Calculated properties

According to HSE06 hybrid DFT, CrBiO3 (Pm-3m) (on the lattice of TiBiO3) has a maximum local spin moment of 2.555 μ_B. Experimentally, unstrained CrBiO3 (monoclinic distorted perovskite, C2/c) has an ordered moment of 2.55 μB (powder, for Cr, neutron diffraction).

At the DFT-LDA level, tetragonal potassium ferrate(V) (#139) shows a maximum local spin moment of 2.836 μ_B.

At the MVS level, triclinic C10H24Cu2N4O8 (#2) (pressure: 2 GPa) (remark: not the ground state) shows a maximum local spin moment of 0.002 μ_B.

At the HSE06 hybrid DFT level, orthorhombic Lu1 O1 P1 V1 (#51) (+1% biaxial strain parallel to (100)) shows a maximum local spin moment of 2.172 μ_B, an E_strain of 2.674 meV/atom and an average in-plane stress (σ_xx + σ_yy)/2 (tensile > 0) of 2.450 GPa.

At the PBEsol+U level, InMnVF6 (P312) shows a maximum local spin moment of 4.663 μ_B.

At the v2-sregTM level, GdVO4 (I41/amd) (+1.5% uniaxial strain along [110]) shows a maximum local spin moment of 6.792 μ_B.

At the HSE06 hybrid DFT level, trigonal Hf1 Re1 S2 Se2 (#164) shows a maximum local spin moment of 2.339 μ_B.

At the vdW-DF2 level, cubic Cu3 Ge4 O12 Sr1 (#204) (using the SrCu3Sn4O12 cell parameters) shows a maximum local spin moment of 0.537 μ_B.

At the RS-DDH level, monoclinic C18H19Br2FeN6O3S2 (#9) shows a maximum local spin moment of 4.025 μ_B.

At the PBEsol+U level, Na2AuCoO4 (Pm) shows a maximum local spin moment of 1.668 μ_B.

According to vdW-DF-C09, BaRhBiO6 (P-31c) has a maximum local spin moment of 0.942 μ_B.

At the HSE06 hybrid DFT level, Sr2ZrIrO6 (C2/m) (at 4 GPa) shows a maximum local spin moment of 0.577 μ_B.

At the HSE06 hybrid DFT level, orthorhombic Ag1 Fe1 Se4 Sn1 (#74) shows a maximum local spin moment of 1.361 μ_B.

At the PBEsol+SOC level, rhombohedral Co1 Cr1 O6 Y2 (#148) shows a maximum local spin moment of 2.533 μ_B and a magnitude of the largest atomic orbital magnetic moment of 0.024 μ_B.

According to r2SCAN0, tetragonal Ba2 Cu1 Ge2 O7 (#113) has a maximum local spin moment of 0.812 μ_B.

According to HSE06 hybrid DFT, La5V2O12 (C2/m) (spins ferromagnetic) has a maximum local spin moment of 0.426 μ_B.

According to vdW-DF-C09, tetragonal C4 Hg1 N4 Ni1 S4 (#82) has a maximum local spin moment of 1.467 μ_B.

According to mBJ, tetragonal Ba1 Mn1 O4 Sr1 (#107) has a maximum local spin moment of 2.498 μ_B.

At the HSE06 hybrid DFT level, SmHO2 (P21/m) shows a maximum local spin moment of 4.888 μ_B.

At the r2SCAN+D3(BJ) level, monoclinic I4 Mg1 V1 (#12) (parallel spins) shows a maximum local spin moment of 2.577 μ_B.

At the r2SCAN meta-GGA level, rhombohedral Mn1 S6 Y2 Zr1 (#146) (+1.6% biaxial strain parallel to (10-10)) shows a maximum local spin moment of 4.426 μ_B, an E_strain of 3.553 meV/atom and an average in-plane stress (σ_xx + σ_yy)/2 (tensile > 0) of 1.574 GPa.

At the HSE06 hybrid DFT level, tetragonal Ba1 Cu2 Eu1 F2 Se2 (#99) shows a maximum local spin moment of 6.717 μ_B.

According to OFR2, monoclinic Cl2 Cr1 H4 O2 (#12) (↑↑↓) has a maximum local spin moment of 3.665 μ_B and an energy relative to the ferromagnetically initialized state of -12.48 meV per Cr atom.

According to DFT (PBEsol), tetragonal As3 Ir4 Mn1 Nd2 (#115) has a maximum local spin moment of 3.167 μ_B.